Simulation summary

Mn3Nb2Rh (P63/mmc), neutral manganese vacancy (VMn), 36-atom simulation cell by r²SCAN+rVV10 → DOS within ~0.4 eV of EF 1.049 states/eV per atom
InNb15 (Pm-3m) by HSE06 → DOS within ~0.4 eV of EF 0.869 states/eV per atom
gupeiite (Fe3Si) by r²SCAN+rVV10 → DOS within ~0.4 eV of EF 0.724 states/eV per atom, DOS spin polarization near EF -40.31 %, max. atomic spin moment ms 2.650 μ_B [expt.: ordered moment 1.2 μB (for Fe)]
Ge11Sn (Cm) by HISS → DOS within ~0.4 eV of EF 0.006 states/eV per atom
AlCo2Hf2Pt2Zn (P-4m2), neutral hafnium-on-platinum antisite (HfPt), 32-atom simulation cell by PBEsol → DOS within ~0.4 eV of EF 0.674 states/eV per atom, DOS spin polarization near EF -4.44 %, total spin magnetic moment of the cell 4.444 μ_B, max. atomic spin moment ms 0.821 μ_B
Al (I4/mmm), Pb substituting for Al, 1 in 36 by HSE06 → DOS within ~0.4 eV of EF 0.348 states/eV per atom
Nb (P63/mmc) by vdW-DF3-opt1 → DOS within ~0.4 eV of EF 0.878 states/eV per atom
Mg2Pd3Sn2 (R3m), substitutional cadmium impurity at the palladium site (CdPd) (site 2 of 3), 1 out of 12 by HSE12s → DOS within ~0.4 eV of EF 0.320 states/eV per atom
Al2InTi3 (P4/mmm) by HSE06 → DOS within ~0.4 eV of EF 0.529 states/eV per atom
Co3FeMnNi3 (C2/m) by r2SCAN → DOS within ~0.4 eV of EF 0.672 states/eV per atom, DOS spin polarization near EF -54.77 %, max. atomic spin moment ms 3.490 μ_B
AuCo2Pd9 (P4/mmm) by r2SCAN → DOS within ~0.4 eV of EF 0.899 states/eV per atom, DOS spin polarization near EF -38.57 %, max. atomic spin moment ms 2.282 μ_B
Al4Mn3 (I4/mmm), substitutional zinc impurity at the manganese site (ZnMn) (8-fold site), 1 out of 15 by r²SCAN+rVV10 → DOS within ~0.4 eV of EF 0.510 states/eV per atom, DOS spin polarization near EF -40.32 %, total spin magnetic moment of the cell 42.64 μ_B, max. atomic spin moment ms 3.509 μ_B
AgLa4Pt3 (Pmm2) by HSE03 → DOS within ~0.4 eV of EF 0.698 states/eV per atom
MgIn2Bi (P4/mmm) by TM (remark: doubtful) → DOS within ~0.4 eV of EF 0.465 states/eV per atom
Ca2La2Ru (P2/m), substitutional iron impurity at the ruthenium site (FeRu), 1 out of 6 by r2SCAN (remark: doubtful: the cells may differ in a second way, such as a distortion that only some of them made, so their differences needn't come from the stated change) → DOS within ~0.4 eV of EF 0.929 states/eV per atom
Pt5Sc (P6/mmm) by PBEsol → DOS within ~0.4 eV of EF 0.718 states/eV per atom
Mo2N6V3Zr (P3m1), neutral vanadium vacancy (Vac_V) (site 2 of 3), 48-atom simulation cell by r²SCAN+SOC → DOS within ~0.4 eV of EF 0.510 states/eV per atom
Pd8Zn2P (P4/mmm), neutral Zn vacancy, 44-atom cell by PBEsol → DOS within ~0.4 eV of EF 0.728 states/eV per atom
Sc3Si5 (P1), neutral scandium vacancy (VSc) (8-fold site), 32-atom simulation cell by LDA → DOS within ~0.4 eV of EF 0.372 states/eV per atom
NbS7SeW3 (Cm), substitutional chlorine impurity at the sulfur site (ClS) (site 4 of 7), 1 out of 14 by r2SCAN → DOS within ~0.4 eV of EF 0.171 states/eV per atom
CMoNTi (P-3m1), neutral titanium-on-molybdenum antisite (TiMo), 32-atom simulation cell by PBEsol → DOS within ~0.4 eV of EF 0.473 states/eV per atom
AlAsGa2N2 (Imm2), substitutional magnesium impurity at the aluminum site (MgAl), 1 out of 5 by mBEEF → DOS within ~0.4 eV of EF 0.097 states/eV per atom
CoPdRh2Sc4 (R-3m), neutral cobalt-on-palladium antisite (CoPd), 32-atom simulation cell by HSE06 (remark: doubtful: the cells may be in different spin or electronic states, so their differences needn't come from the stated change) → DOS within ~0.4 eV of EF 0.332 states/eV per atom, total spin magnetic moment of the cell 4.216 μ_B
Ag5F6 (C2/m) by r2SCAN → DOS within ~0.4 eV of EF 0.440 states/eV per atom